Formula & Symmetry & System & Theory & Remark & Result & lab value \\
\hline
Mo3B2 & P4/mbm & - & r2SCAN & - & formation energy -0.40 eV per atom & - \\
Y12Ni6In & Im-3 & (321) surface & r2SCAN & - & work function Φ 3.27 eV & - \\
monoclinic RuCo5La12 & No. 12 & - & r2SCAN+rVV10 & - & volume per atom 30.0 Å³/atom & - \\
orthorhombic InCd2AgS4 & No. 31 & - & r2SCAN+rVV10 & - & pressure coefficient of the mean refractive index 0.42 10⁻³ per GPa; maximum stress-optic coefficient 40.3 per TPa; maximum M2 (longitudinal acoustic mode) 9.15 10⁻¹⁵ s³/kg; largest Brillouin scattering figure of merit n⁷p²/ρv 169 10⁻⁹ m² s/kg & - \\
cubic TaCu3Te4 & No. 215 & - & HSEsol & - & calculated E_gap 1.76 eV & - \\
ZnSO4 & Pnma & - & r2SCAN & - & volume per atom 11.4 Å³/atom & volume 11.48 Å³/atom (diffraction) \\
orthorhombic RuW5Ta6 & No. 71 & - & the Boltzmann equation for a metal (r2SCAN, scaled by Ziman's formula, with PBEsol's spin-orbit correction) & - & phonon contribution to the resistivity at 77 K from Ziman's formula with the r2SCAN functional and any spin-orbit coupling (SOC) correction 1.01 μΩ·cm & - \\
tetragonal Al3BaSi & No. 107 & - & r2SCAN+rVV10 & - & K0 60 GPa & - \\
delafossite CuGaO2 & R-3m & - & strained cells' stresses (r2SCAN) & - & AMSET input longitudinal modulus 263 GPa & - \\
(101)-oriented orthorhombic Sn4Pd2Pr surface & No. 63 & - & r2SCAN+rVV10 & - & E_surf 1.16 J m⁻² & - \\
sanmartinite (WZnO4) & - & - & r2SCAN+U & - & formation energy -2.09 eV per atom & formation enthalpy -1273.8 kJ/mol (monoclinic, 298 K) \\
monoclinic Y4O4S3 & No. 8 & - & HSE06 & without LO-TO splitting & ω_max(Γ) 604 cm^-1 & - \\
monoclinic VOF2 & No. 9 & - & r2SCAN+U & - & density 3.46 g/cm³; ΔE vs. competing phases 30 meV per atom & VOF2 (phase not stated): density 3.396 g/cm³ (293 K, pycnometry) \\
tetragonal In4ZrMg2 & No. 139 & - & r2SCAN & - & K0 61 GPa & - \\
orthorhombic ZrZnCs2Se4 & No. 70 & temperature: 300 & HSE06 & - & κL along c at room temperature (HSE06, phonon BTE) 0.16 W/m·K & - \\
orthorhombic RuCoSc & No. 74 & - & r2SCAN & - & shear modulus μ 53 GPa; elastic modulus 144 GPa & - \\
orthorhombic CoTaP & No. 62 & - & r2SCAN & - & magnetic moment per atom 0.25 μB/atom & - \\
D024 TiPd3 & P63/mmc & - & r2SCAN & - & K0 198 GPa & - \\
tetragonal CuPd6Zr & No. 123 & - & r2SCAN & - & formation energy -0.47 eV per atom & - \\
RbTl2NbO4 & Imm2 & - & r2SCAN & - & magnetic moment per atom 0.00 μB/atom & - \\
orthorhombic Pt5BaGe2 & No. 62 & - & r2SCAN & - & magnetic moment per atom 0.00 μB/atom & - \\
orthorhombic ordered Mg0.5Cd0.5 & No. 51 & - & r2SCAN & - & volume per atom 20.8 Å³/atom & volume 21.31 Å³/atom (diffraction) \\
delafossite CuFeO2 & R-3m & - & HSE06 & without scattering by spins & BTE-calculated a-axis lattice thermal conductivity κL at room temperature at the HSE06 level 17.87 W/m·K; κ_lat along the b axis at room temperature from the phonon Boltzmann equation in HSE06 17.87 W/m·K; κL along c at room temperature (HSE06, phonon BTE) 36.28 W/m·K; mean lattice contribution to the thermal conductivity at room temperature with all elements monoisotopic (Boltzmann equation, HSE06) 24.37 W/m·K; highest principal lattice thermal conductivity at room temperature from the Peierls–Boltzmann equation with the HSE06 hybrid functional 36.28 W/m·K & thermal conductivity 6 W/(m K) (304 K) \\
cubic GaZr3C & No. 221 & - & r2SCAN & - & transport spin polarization (negative if minority spins dominate) 0.00 %; min. plasma freq. over all directions 3.42 eV; largest principal plasma frequency 3.42 eV; bulk resistivity times mean free path, ρ0λ 18.5 10⁻¹⁶ Ω m²; ρ × λ (best axis) 18.5 10⁻¹⁶ Ω m²; worst-axis ρλ product 18.5 10⁻¹⁶ Ω m² & - \\